First-principles data

Task: estimate the LC-ωPBE result for chalcopyrite ZnGeAs2 in #122 (+3.6% isotropic strain within the (110) plane).
Answer: volume 22.6 Å³/atom
Measurements on unstrained ZnGeAs2 (I-42d) find a volume of 22.40 Å³/atom (diffraction).

Q: What does r2SCAN+SOC give for BaAg2 in #191?
A: The volume is 29.8 Å³/atom.
When BaAg2 (Imma) is measured, the volume is 28.16 Å³/atom (diffraction).

Task: estimate the PET-OMat-S (machine-learned potential) result for VRuPdAu in Pmmm.
Answer: volume 14.9 Å³/atom

Q: What does PBEsol give for TaO in #129 ([001] axis strained uniaxially by -1.2%)?
A: The volume is 11.2 Å³/atom.
When unstrained TaO (Fm-3m) is measured, the volume is 10.81 Å³/atom (diffraction).

Task: estimate the r²SCAN result for Zr2TaRh9 in #164.
Answer: volume 14.9 Å³/atom

Q: What does PET-OMat-S (machine-learned potential) give for B3 AlAs (-0.75% isotropic strain within the (110) plane)?
A: The volume is 23.3 Å³/atom.
Experiment gives unstrained AlAs (F-43m) a volume of 22.67 Å³/atom (diffraction).

Task: estimate the HSE06 result for SrMgCdInSn in #5.
Answer: volume 27.8 Å³/atom

Task: estimate the r²SCAN result for Al2AuCu9 in #164.
Answer: volume 12.5 Å³/atom

Task: estimate the r2SCAN+D3(BJ)-ATM result for ScLiO2 in #194.
Answer: volume 12.4 Å³/atom

Task: estimate the r²SCAN result for NbMoSi2 in #156.
Answer: volume 15.5 Å³/atom

Task: estimate the EAM (force field) result for D022 TaPt3.
Answer: volume 16.0 Å³/atom
In the lab, TaPt3 (Pmmn) shows a volume of 15.39 Å³/atom (diffraction).

Task: estimate the PBEsol result for LuTi2Ga4 in #139.
Answer: volume 16.8 Å³/atom